We ran r²SCAN on AuSn2 [Pnnm] (+3% biaxial strain in the (010) plane) and found that its volume is 25.9 Å^3/atom. When unstrained AuSn2 (Pbca) is measured, the volume is 23.88 Å³/atom (diffraction).
When Ga2B2AsSb3 [R3m] is calculated with MACE-MPA-0 (machine-learned potential), the volume is 22.2 Å^3/atom.
We ran PET-OMAD-S (machine-learned potential) on RuAl2 [Fddd] and found that its volume is 13.7 Å^3/atom.
We ran PET-OMat-S (machine-learned potential) on TaW5Ti2 [I4/mmm] and found that its volume is 16.3 Å^3/atom.
We ran r²SCAN on HgZn2S3 [R3m] and found that its volume is 21.6 Å^3/atom.
When Mg2S3O [P21] is calculated with r²SCAN, the volume is 16.4 Å^3/atom.
We ran HSE on BaCo2F6 [P-31m] (+1.6% uniaxial strain along [11-20]) and found that its volume is 15.9 Å^3/atom.
We ran HSE on LuCuSi [P63mc] (+1% biaxial strain in the (0001) plane) and found that its volume is 17.6 Å^3/atom. Experimentally, unstrained LuCuSi (P63/mmc) has a volume of 17.33 Å³/atom (diffraction).
We ran EAM (force field) on Ta2Mo3W [Cmmm] and found that its volume is 16.4 Å^3/atom.
When Mg3CdPd6Si2 [R3m] is calculated with BEEF-vdW, the volume is 16.8 Å^3/atom.
When Hf2NbC3 [C2/m] is calculated with HISS, the volume is 11.9 Å^3/atom.
When WSTe [R3m] (at 4.5 GPa) is calculated with MACE-MPA-0+D3(BJ) (machine-learned potential), the volume is 19.6 Å^3/atom.